Simulation summary

crystal, symmetry, case, theory, remark, result, observed
TaMnPt2(100) surface, "I4/mmm, tetragonal", 5.8 Å film, GGA-PBEsol, -, net magnetization 0.85 μB per atom, -
Cs2AgIrCl6(110) surface, "Fm-3m, cubic", 14.2 Å film, optB88-vdW, -, computed min. direct gap 0.209 eV, -
RbMgBi, P4/nmm, -, r²SCAN, -, length of lattice vector a 4.979 Å; cell length c 8.712 Å, -
CsKRb2Ca4As4, "I4mm, tetragonal", -, HSE, -, theoretical density 3.137 g cm⁻³; average nearest-neighbour interatomic distance 3.148 Å; length of lattice vector a 7.298 Å; cell length c 15.96 Å; Cs–neighbour distance averaged over the 14 closest atoms 4.030 Å; K–neighbour distance averaged over the 14 closest atoms 4.002 Å, -
ScGe2(100) surface, "Cmcm, orthorhombic", 5.8 Å film, HISS, -, computed energy band gap 0.00 eV, "bulk ScGe2 (Cmcm): band gap 0 eV (a metal, no gap)"
Hf3Co2Cu3, "P-62m, hexagonal", -, PET-OMat-S (machine-learned potential), -, V/N 15.4 Å3/atom, -
Nb2Cr3Co, R-3m, "Fe substituting for Co, 1 in 4", GAM, doubtful: it includes the strain energy of another functional's geometry, substitution energy -0.70 eV, -
TiSiO4, F-43m, "neutral Li interstitial, 24-atom cell", LDA+U, -, net spin magnetisation per cell 1 μB; largest atomic spin magnetic moment 0.244 μB, -
MgRh6Si4, "P-6m2, hexagonal", "neutral silicon-on-rhodium antisite defect (Si_{Rh}) (5-fold site), 33-atom cell", HSE, -, DOS near E_F (about ±0.4 eV) 0.251 states/eV per atom, -
4Hb-TaS2, -, -, rVV10+SOC, -, DOS near E_F (about ±0.4 eV) 0.541 states/eV per atom, -
Nb4AlC3, P63/mmc, "Sn substituting for Al, 12.5% Sn", rev-vdW-DF2, -, DOS near E_F (about ±0.4 eV) 0.320 states/eV per atom, -
Ti2TaFe(110) surface, "P4/mmm, tetragonal", 10.5 Å film, BEEF-vdW, -, DOS near E_F (about ±0.2 eV) 0.983 states/eV per atom, -